Simulation summary

## cubic Mg₃NF₃ (Pm-3m, #221)
r2SCAN results
cell length a: 4.193 Å
density: 3.243 g/cm³
average nearest-neighbor distance: 2.096 Å
measured: a = 4.216 Å (diffraction), density 3.18 g/cm³ (cubic, X-ray density, powder X-ray diffraction)

## tetragonal ordered In₀.₂Al₀.₈P₀.₂Sb₀.₈ (I-4, #82)
HSE06 results
cell length a: 9.618 Å
lattice constant c: 6.094 Å
density: 4.364 g/cm³
average nearest-neighbor distance: 2.552 Å

## trigonal Rb₂KAt₃ (P-3m1, #164)
r2SCAN results
calculated Eg (direct): 3.570 eV

## trigonal Ba₃FeBi₂O₉ (P-3m1, #164)
HISS results
calculated band gap: 0.00 eV